* PtFe, (110)-cut slab, approx. thickness 8 Å, Ru instead of the outermost Fe: WC net magnetic moment μ 0.87 Bohr magnetons per atom
* (100) TiFeSb₄ surface [I422], 10.0 Å slab: WC net magnetic moment μ 0.36 Bohr magnetons per atom
* (101) BaMn₂P₂ surface [I4/mmm], 7.2 Å slab: vdW-DF-C09 net magnetic moment μ 0.82 Bohr magnetons per atom
* Fe4SeTe3 [Amm2], sheet, 1 layer: DFT (LDA) net magnetic moment μ 0.93 Bohr magnetons per atom
* (101) L10 NiFe surface [P4/mmm], 8.2 Å slab: DFT-PBE net magnetic moment μ 1.69 Bohr magnetons per atom
* RhCo [R-3m]: DFT-PBEsol net magnetic moment μ 0.90 Bohr magnetons per atom
* (112̄0) CdMnS₂ surface [R3m], 8.2 Å slab: DFT-PBE (remark: not the ground state) net magnetic moment μ 1.25 Bohr magnetons per atom
* (100) FeCoNi surface [C2/m], 17.8 Å slab: DFT (LDA) (remark: doubtful) net magnetic moment μ 1.15 Bohr magnetons per atom
* Fe₆CoNiB₈ [C2]: DFT-PBEsol net magnetic moment μ 0.45 Bohr magnetons per atom
* Fe2CoPd [Cmcm], (001) surface, 6.1 Å film: DFT-PBEsol net magnetic moment μ 2.03 Bohr magnetons per atom
* LaMn₂Si₂ [I4/mmm]: DFT-PBEsol net magnetic moment μ 0.67 Bohr magnetons per atom; vs experimental value: saturation moment per atom 0.616 μB (ThCr2Si2 type, powder, 4.2 K, at 20 kOe, Faraday method)
* Ni3Fe [I4/mmm], (100) surface, 3.5 Å film: DFT-PBEsol net magnetic moment μ 1.28 Bohr magnetons per atom
* (001) rutile VO₂ surface [P4₂/mnm], 7.0 Å slab: DFT-PBE net magnetic moment μ 0.20 Bohr magnetons per atom
* (010) VGeO₄ surface [Cmmm], 12.9 Å slab: DFT-PBE net magnetic moment μ 0.17 Bohr magnetons per atom
* H₂CrO₂ [Cmc2₁], nanosheet, 2-layer slab: LDA+U (remark: not the ground state) net magnetic moment μ 0.80 Bohr magnetons per atom
* FeCl₂ [R3̄m]: DFT (LDA) net magnetic moment μ 1.33 Bohr magnetons per atom; vs experimental value: saturation moment per atom 1.467 μB (single crystal, in a saturating field, 4.2 K, saturation magnetisation above the metamagnetic transition)
* (112̄0) ZrCrCN surface [P3m1], 7.6 Å slab: DFT-PBEsol net magnetic moment μ 0.11 Bohr magnetons per atom
* (110) B2 CoFe surface, 7.9 Å slab: DFT-r2SCAN net magnetic moment μ 2.32 Bohr magnetons per atom
* Fe2RuPb [Fm-3m], (110) surface, 8.7 Å film: DFT-PBEsol net magnetic moment μ 1.56 Bohr magnetons per atom
* (101̄0) CoAl surface [R3̄m], 3.9 Å slab: DFT-PBE net magnetic moment μ 0.47 Bohr magnetons per atom
* PdNi₃ [Pmmn]: DFT-PBEsol net magnetic moment μ 0.58 Bohr magnetons per atom; vs experimental value: Ni0.75Pd0.25 (alloy, Fm-3m): saturation moment per atom 0.59 μB
* (001) TiNbO₄ surface [P2₁/c], 7.6 Å slab: DFT-PBE (remark: doubtful) net magnetic moment μ 0.17 Bohr magnetons per atom
* CuNi₃I₈ [C2/m], nanosheet, 1-layer slab: PBE+D3(BJ) net magnetic moment μ 0.49 Bohr magnetons per atom
* (110) L10 CoNi surface, 8.6 Å slab: DFT-PBEsol net magnetic moment μ 1.25 Bohr magnetons per atom